Calculated properties

formula, space group, system, functional, remark, result, experimental value
MoRh₆Sn intermetallic, P4/mmm, -, SevenNet-0 (machine-learned potential), -, energy of formation -0.3 eV/atom, -
Nb₂Ta₅ intermetallic, R3̄m, -, r²SCAN, -, density of states within about 0.2 eV of the Fermi level 1.292 states/eV per atom, -
tetragonal perovskite potassium niobate, -, -, r²SCAN, -, volume 13 Å³/atom, volume 12.98 Å³/atom (diffraction)
AgTaI6, C2/m, -, r2SCAN+D3(BJ), -, energy of formation -0.7 eV/atom, -
Hf2OsIn, P4/mmm, -, HSE, -, calculated band gap 0.0 eV, -
LiScTaCoCu2Al3, Pm, +0.8% biaxial strain in the (001) plane, r2SCAN+SOC, -, calculated band gap 0.0 eV, -
NaCuI6, P-1, -, HSE, -, energy of formation -0.5 eV/atom, -
lithium aluminum disulfide (LiAlS₂), I4̄2d, -, RPA@r2SCAN, doubtful: it includes the strain energy of another functional's geometry, energy of formation -1.6 eV/atom, -